First-principles data

Crystal; Symmetry; System; Functional; Remark; Volume [Å³ per atom]; experimental value
HfSnSi2O8; Immm, orthorhombic; -; PBE+U; -; 10; -
MgGeN2; P3m1; at 8 GPa; PET-OMat-S (machine-learned potential); -; 12; -
RuNiAl2; P4/mmm, tetragonal; +1.6% biaxial strain in the (001) plane; PBEsol; -; 13; -
Sn5MgO6; P4mm, tetragonal; -; LDA; -; 17; -
ordered Hf0.25Zr0.5Ti0.25O2; C222, orthorhombic; -2% biaxial strain in the (001) plane; LDA; -; 13; -
Sr2OCl2; Cmmm, orthorhombic; at 1.5 GPa; revPBE; -; 24; -
ordered PdGe0.5Si0.5; Pmm2, orthorhombic; -; PBE; -; 17; -
Al3P2As; Imm2; -; PET-MAD-S 1.6 (machine-learned potential); -; 21; -
CoNiGeSi; Pm, monoclinic; -1.6% uniaxial strain along [100]; MACE-MPA-0 (machine-learned potential); -; 13; -
Al2Cu; P-3m1, trigonal; +1.2% biaxial strain in the (0001) plane; EAM (force field); -; 14; unstrained Al2Cu (I4/mcm): volume 14.96 Å³/atom (diffraction)
VAl; P-6m2, hexagonal; +4.5% biaxial strain in the (0001) plane; revPBE; -; 16; -
ordered In0.5Ga0.5Se0.5Te0.5; R3m, rhombohedral; -; LDA; -; 29; -
PdNiGeSi; Pmn21; -0.5% biaxial strain in the (100) plane; r2SCAN; -; 14; -
Fe2SSe; P4mm; -; LDA; doubtful; 16; -
ordered Ta0.2Nb0.8P; P-6m2, hexagonal; +2% biaxial strain in the (0001) plane; PBEsol; -; 16; -
quartz (SiO2); P3121, trigonal; -1% biaxial strain in the (0001) plane; PET-OMat-S (machine-learned potential); -; 13; unstrained SiO2 (P3221): volume 13.03 Å³/atom (diffraction)
TaMoCN; P-6; -; PBEsol; -; 11; -
In2NBr; R3m, rhombohedral; -; MACE-MPA-0 (machine-learned potential); -; 25; -
beta-Ge3N4; -; +2% biaxial strain in the (0001) plane; PET-OMat-S (machine-learned potential); -; 13; -
Pt3SSe5; P3m1; -; PBE+D3(BJ); -; 19; -
Ag2NiAl; P3m1, trigonal; at 2.5 GPa; CHGNet 0.3.0 (machine-learned potential); -; 15; -
NbWO5; Amm2, orthorhombic; -1.2% biaxial strain in the (001) plane; SevenNet-0 (machine-learned potential); -; 14; -
WNb; Cmmm; -; PBE; -; 17; -
Ta3WC4; P2/m; -; SevenNet-l3i5 (machine-learned potential); -; 11; -